DFT results

Calculations on CsNaZrF6 (F-43m) with r²SCAN yield a total magnetic moment per atom of 0.0 Bohr magnetons per atom.
When CuCr2S4 (thiospinel, Fd-3m) is measured, the saturation moment per atom is 0.7143 μB. Calculations on CuCr2S4 (P2_1/c) with PBE yield a total magnetic moment per atom of 0.7 Bohr magnetons per atom.
With r²SCAN+D4, we obtain for PNH2Br3 (P-1) a total magnetic moment per atom of 0.0 Bohr magnetons per atom.
With r²SCAN, we obtain for CsTaCl6 (P6_3mc) a total magnetic moment per atom of 0.0 Bohr magnetons per atom.
Calculations on ordered SnSe0.5S0.5 (Pmn2_1) with r²SCAN+rVV10 yield a total magnetic moment per atom of 0.0 Bohr magnetons per atom.
Calculations on Lu2PtS4 (Cmmm) with r²SCAN yield a total magnetic moment per atom of 0.0 Bohr magnetons per atom.
Calculations on LaAuAl (Imm2) with r²SCAN yield a total magnetic moment per atom of 0.0 Bohr magnetons per atom.
Calculations on TmRu3Si2 (P6/mmm) with r²SCAN (remark: 4f moments left out; the magnetic order is undecided) yield a total magnetic moment per atom of 0.2 Bohr magnetons per atom.
Calculations on antiperovskite Ni3CdN with r²SCAN+rVV10 yield a total magnetic moment per atom of 0.0 Bohr magnetons per atom.
Calculations on half-Heusler LuNiBi (F-43m) with r²SCAN yield a total magnetic moment per atom of 0.0 Bohr magnetons per atom.
Calculations on MnPdAs (F-43m) with r²SCAN yield a total magnetic moment per atom of 1.4 Bohr magnetons per atom.
Calculations on KV3Te3 (P-6) with PBEsol yield a total magnetic moment per atom of 0.2 Bohr magnetons per atom.
With r²SCAN, we obtain for RbAgTa2O6 (Fm-3m) a total magnetic moment per atom of 0.0 Bohr magnetons per atom.
Calculations on GdMgPd2 (Fm-3m) with PBE yield a total magnetic moment per atom of 0.0 Bohr magnetons per atom.
Calculations on SrYMnH6 (P4/nmm) with PBE yield a total magnetic moment per atom of 0.0 Bohr magnetons per atom.
With r²SCAN, we obtain for FeCoAs (P-62m) a total magnetic moment per atom of 0.0 Bohr magnetons per atom.
Calculations on Rb3Mn2O8 (R-3m) with r²SCAN yield a total magnetic moment per atom of 0.1 Bohr magnetons per atom.
With r²SCAN+rVV10, we obtain for CoPSe (P2_13) a total magnetic moment per atom of 0.0 Bohr magnetons per atom.
With r²SCAN, we obtain for K2HfCl6 (P2_1/c) a total magnetic moment per atom of 0.0 Bohr magnetons per atom.
Calculations on HfVF6 (Fm-3m) with r²SCAN+rVV10 yield a total magnetic moment per atom of 0.0 Bohr magnetons per atom.
Calculations on TbPdAu6 (Fm-3m) with r²SCAN (remark: 4f moments left out) yield a total magnetic moment per atom of 0.0 Bohr magnetons per atom.
With r²SCAN+U, we obtain for CuCoP2O7 (P1) a total magnetic moment per atom of 0.0 Bohr magnetons per atom.
Calculations on Li3NbS4 (P-43m) with r²SCAN yield a total magnetic moment per atom of 0.0 Bohr magnetons per atom.
Calculations on tetragonal Ru2Sn3 with r²SCAN yield a total magnetic moment per atom of 0.0 Bohr magnetons per atom.
With r²SCAN, we obtain for CaAuF7 (Imma) a total magnetic moment per atom of 0.0 Bohr magnetons per atom.
With PBE0, we obtain for Li3CrH2O2 (Cmmm) a total magnetic moment per atom of 0.0 Bohr magnetons per atom.
Calculations on Gd2CdS4 (Fd-3m) with PBE yield a total magnetic moment per atom of 0.0 Bohr magnetons per atom.
Calculations on hcp Re with r²SCAN yield a total magnetic moment per atom of 0.0 Bohr magnetons per atom.
With r²SCAN, we obtain for Cs2KAg3Sb2 (R-3m) a total magnetic moment per atom of 0.0 Bohr magnetons per atom.
With r²SCAN, we obtain for BaBiBS4 (C2/m) a total magnetic moment per atom of 0.0 Bohr magnetons per atom.
With r²SCAN, we obtain for Li4NiCr3O8 (C2/m) (remark: the magnetic order is undecided) a total magnetic moment per atom of 0.2 Bohr magnetons per atom.
Calculations on NaSr2LaTe4 (Cmmm) with r²SCAN yield a total magnetic moment per atom of 0.0 Bohr magnetons per atom.